| compound | space group | system | theory | remark | result | experiment |
|---|---|---|---|---|---|---|
| face-centered cubic Rh | - | (311)-oriented surface, 4.6 Å film | PBEsol | - | density of states N(E) averaged over approximately E_F ± 0.2 eV 1.976 states/eV per atom | - |
| orthorhombic AgCoGaO3 | Pmn2_1 | (100)-oriented surface, 6.0 Å film | PBE | doubtful | density of states N(E) averaged over approximately E_F ± 0.2 eV 0.334 states/eV per atom | - |
| orthorhombic NiSi | Pnma | (100)-oriented surface, 5.1 Å film | revPBE | - | density of states N(E) averaged over approximately E_F ± 0.2 eV 0.737 states/eV per atom | - |
| In | - | (001)-oriented film, about 11 Å thick, with Al for the outermost In | PBE | doubtful: the k-mesh, or the interpolation on it, may be too coarse | density of states N(E) averaged over approximately E_F ± 0.2 eV 0.604 states/eV per atom | - |
| AuBi2 | - | (111) film, about 8 Å thick, with Ag for the outermost Bi | RPBE | - | density of states N(E) averaged over approximately E_F ± 0.2 eV 0.487 states/eV per atom | - |
| tetragonal SnBi | I-4m2 | - | PBEsol | - | density of states N(E) averaged over approximately E_F ± 0.2 eV 0.512 states/eV per atom; ⟨v_F⟩ 11.04 10⁵ m/s | - |
| Ru | Fm-3m | (111) surface, 15.2 Å film | r²SCAN+rVV10 | - | density of states N(E) averaged over approximately E_F ± 0.2 eV 1.181 states/eV per atom | - |
| tetragonal CoNiAl2 | P4/mmm | (110)-oriented surface, 8.0 Å film | PBE | - | density of states N(E) averaged over approximately E_F ± 0.2 eV 0.627 states/eV per atom | - |
| NiCu5 | C2/m | (010) surface, 3.8 Å film | r2SCAN | doubtful | density of states N(E) averaged over approximately E_F ± 0.2 eV 0.521 states/eV per atom | - |
| VO2(R) | - | (100)-oriented surface, 11.3 Å film | PBEsol | - | density of states N(E) averaged over approximately E_F ± 0.2 eV 0.472 states/eV per atom; spin polarization near E_F 79.63 %; largest atomic spin magnetic moment 0.975 μ_B | - |
| L10 NiFe | P4/mmm | - | WC | - | density of states N(E) averaged over approximately E_F ± 0.2 eV 0.631 states/eV per atom; ⟨v_F⟩ 4.495 10⁵ m/s; spin polarization near E_F -24.56 %; largest atomic spin magnetic moment 2.517 μ_B | NiFe (alloy, Fm-3m): ordered moment = 2.6 μB (for Fe, neutron diffuse scattering) |
| tetragonal AgFeAs | P4/nmm | (001)-oriented surface, 12.2 Å film | LDA | doubtful | density of states N(E) averaged over approximately E_F ± 0.2 eV 0.477 states/eV per atom | - |
| monoclinic ZrSnTe4 | P2/m | nanosheet, 1 layer | LDA | - | density of states N(E) averaged over approximately E_F ± 0.2 eV 0.367 states/eV per atom | - |
| fluorite-type CoSi2 | - | - | LDA | - | density of states N(E) averaged over approximately E_F ± 0.2 eV 0.350 states/eV per atom; ⟨v_F⟩ 7.397 10⁵ m/s | - |
| trigonal AuAlSn2 | P-3m1 | (11-20)-oriented surface, 9.0 Å film | PBE | - | density of states N(E) averaged over approximately E_F ± 0.2 eV 0.358 states/eV per atom | - |
| PdBiSb | P-1 | (001) surface, 12.6 Å film | LDA | - | density of states N(E) averaged over approximately E_F ± 0.2 eV 0.509 states/eV per atom | - |
| monoclinic Ni3Te2 | P2_1/m | (010)-oriented surface, 7.6 Å film | r2SCAN | - | density of states N(E) averaged over approximately E_F ± 0.2 eV 0.981 states/eV per atom | - |
| orthorhombic BeNi3Al2 | Cmmm | (010)-oriented surface, 12.0 Å film | PBE | - | density of states N(E) averaged over approximately E_F ± 0.2 eV 0.499 states/eV per atom | - |
| hcp Cu | - | (10-11)-oriented surface, 5.9 Å film | PBEsol+D3(BJ) | - | density of states N(E) averaged over approximately E_F ± 0.2 eV 0.359 states/eV per atom | - |
| antifluorite Be2B | - | - | RPBE | - | density of states N(E) averaged over approximately E_F ± 0.2 eV 0.249 states/eV per atom; ⟨v_F⟩ 9.626 10⁵ m/s | - |
| rocksalt YBi | - | - | r²SCAN+rVV10 | - | density of states N(E) averaged over approximately E_F ± 0.2 eV 0.119 states/eV per atom | - |
| CuPt-ordered GaAs0.5Sb0.5 | - | - | revPBE | doubtful | density of states N(E) averaged over approximately E_F ± 0.2 eV 0.018 states/eV per atom | - |
| hexagonal ScCu2N2Cl | P-6m2 | (11-20)-oriented surface, 4.8 Å film | AM05 | - | density of states N(E) averaged over approximately E_F ± 0.2 eV 0.769 states/eV per atom | - |
| rhombohedral RuMo | R-3m | (11-20)-oriented surface, 9.7 Å film | PBEsol | - | density of states N(E) averaged over approximately E_F ± 0.2 eV 1.104 states/eV per atom | - |
| monoclinic LiMg2Sn | Cm | - | PBEsol | - | density of states N(E) averaged over approximately E_F ± 0.2 eV 0.319 states/eV per atom; ⟨v_F⟩ 9.222 10⁵ m/s | - |
| trigonal VSSe | P3m1 | nanosheet, 2 layers | LDA | - | density of states N(E) averaged over approximately E_F ± 0.2 eV 0.820 states/eV per atom | - |
| monoclinic NiAl5 | P2/m | (001)-oriented surface, 6.5 Å film | r²SCAN+rVV10 | doubtful | density of states N(E) averaged over approximately E_F ± 0.2 eV 0.457 states/eV per atom | - |
| monoclinic ordered Hf0.5Zr0.5SeTe | P2/m | - | LDA | - | density of states N(E) averaged over approximately E_F ± 0.2 eV 0.176 states/eV per atom | - |
| hexagonal Sc2In | P6_3/mmc | (11-20)-oriented surface, 5.1 Å film | PBE | - | density of states N(E) averaged over approximately E_F ± 0.2 eV 1.926 states/eV per atom | - |
| B20 PtAl | - | - | r²SCAN+rVV10 | doubtful | density of states N(E) averaged over approximately E_F ± 0.2 eV 0.165 states/eV per atom | - |
| hexagonal LaPtIn | P-62m | (10-10)-oriented surface, 13.2 Å film | PBEsol | - | density of states N(E) averaged over approximately E_F ± 0.2 eV 0.778 states/eV per atom | - |
| orthorhombic Ti2CrN3 | Immm | - | r2SCAN | - | density of states N(E) averaged over approximately E_F ± 0.2 eV 0.345 states/eV per atom; spin polarization near E_F -14.06 %; largest atomic spin magnetic moment 2.241 μ_B | - |